Computed values

orthorhombic Cd₄HgSeTe₄(100) surface [Imm2], 9.1 Å thin film by HSE12 => calculated smallest direct gap 2.208 eV
SrI2 [Pbca], (010) surface, 22.7 Å film by DFT-r2SCAN => calculated smallest direct gap 4.259 eV
cubic Cl₃FrTl(110) surface [Fm3̄m], 7.8 Å thin film by DFT-HSE06 => calculated smallest direct gap 3.311 eV
TiSiC2 [R3m], (11-20) surface, 7.9 Å film by DFT-r2SCAN (remark: doubtful: the cells may differ in a second way, such as a distortion that only some of them made, so their differences needn't come from the stated change) => calculated smallest direct gap 0.300 eV
monoclinic AuCsSe₂Te(001) surface [C2/c], 7.3 Å thin film by DFT-HSE06 => calculated smallest direct gap 2.477 eV
orthorhombic Hf₂MgO₅(001) surface [Cmcm], 10.4 Å thin film by DFT-r2SCAN => calculated smallest direct gap 4.376 eV
orthorhombic CaClCs₂I₃(010) surface [Immm], 15.1 Å thin film by vdW-DF-C09 => calculated smallest direct gap 3.717 eV
triclinic BaI₄(100) surface [P1̄], 23.0 Å thin film by r2SCAN+D3(BJ)-ATM => calculated smallest direct gap 1.805 eV
monoclinic germania(001) surface [C2/m], 10.6 Å thin film by HISS => calculated smallest direct gap 5.818 eV; vs lab value: bulk GeO2 (rutile, P42/mnm): band gap 4.68 eV
Ag2GeS3 [Cc] by EV93 => calculated smallest direct gap 0.982 eV; vs lab value: Ag2GeS3 (Cmc21): smallest direct gap 2.13 eV (powder, UV-vis diffuse reflectance)
orthorhombic Al₄AsGaSb₄ [Imm2] by DFT-HSE06 => calculated smallest direct gap 1.301 eV
tetragonal Ag₂CuInSe₄(100) surface [I4̄2m], 3.6 Å thin film by DFT-HSE06 => calculated smallest direct gap 0.987 eV
monoclinic Br₄CsSTa [C2] by DFT-HSE06 => calculated smallest direct gap 3.123 eV, hole mass (harmonic mean over directions) 1.462 m_e
monoclinic barium metavanadate(010) surface [C2/m], 3.7 Å thin film by DFT-HSE06 => calculated smallest direct gap 4.312 eV
monoclinic Cd₃HgS₃Se(010) surface [Cm], 8.4 Å thin film by HSEsol => calculated smallest direct gap 2.304 eV
BiSbTe3 [Pmn21], sheet, 1 layer by HISS => calculated smallest direct gap 1.517 eV, hole mass (harmonic mean over directions) 0.772 m_e
Mg₂PbS₃, slab model of the (112̄0) surface, with a thickness of about 8 Å, orientation given in the ordered crystal's own axes by HSE03 => calculated smallest direct gap 2.099 eV
hexagonal molybdenum ditelluride [P6̄m2], two-dimensional crystal, 4 layers thick by HSE12 => calculated smallest direct gap 1.603 eV, hole mass (harmonic mean over directions) 0.532 m_e; vs lab value: bulk MoTe2 (P63/mmc): smallest direct gap 1.06 eV (spectroscopic ellipsometry)
MgN₂Zr, slab model of the (001) surface, approximately 11 Å in thickness, {11-20}-oriented in the parent hexagonal frame, cadmium in place of the outermost magnesium by DFT-r2SCAN => calculated smallest direct gap 1.696 eV
CsNa2H3 [Immm], (010) surface, 9.5 Å film by DFT-PBEsol => calculated smallest direct gap 3.145 eV
orthorhombic CuNaTe₃Zr [Pnma] by HISS => calculated smallest direct gap 0.886 eV
trigonal AgScSe₂ [P3̄m1] by LAK => calculated smallest direct gap 1.721 eV
Li4ZnN2 [R-3m] by DFT-HSE06 => calculated smallest direct gap 3.110 eV
tetragonal BaBiCu(110) surface [I4₁md], 8.3 Å thin film by DFT-PBEsol => calculated smallest direct gap 0.392 eV
triclinic ISi₂Te₂ [P1̄] by HSE06+D3 (remark: doubtful: the cells may differ in a second way, such as a distortion that only some of them made, so their differences needn't come from the stated change) => calculated smallest direct gap 2.489 eV
trigonal MgPb₂S₃(112̄0) surface [P3̄m1], 12.0 Å thin film by MS1 (remark: doubtful: the cells may differ in a second way, such as a distortion that only some of them made, so their differences needn't come from the stated change) => calculated smallest direct gap 1.941 eV
trigonal Al₄As₃P [P3m1] by HISS => calculated smallest direct gap 2.956 eV, hole mass (harmonic mean over directions) 0.339 m_e
monoclinic B₂Ba₂CaS₆(100) surface [C2/m], 9.9 Å thin film by PBEsol+D3 => calculated smallest direct gap 2.014 eV
orthorhombic InLaOSe₂ [Aem2] by HISS => calculated smallest direct gap 2.307 eV
monoclinic Al₄As₄GaP(010) surface [Cm], 6.0 Å thin film by DFT (LDA) => calculated smallest direct gap 0.576 eV
tetragonal As₂Ga₅Sb₃ [I4̄m2] by HSEsol => calculated smallest direct gap 0.638 eV
tetragonal ScTe₄(101) surface [P4/mcc], 9.7 Å thin film by DFT-HSE06 => calculated smallest direct gap 1.094 eV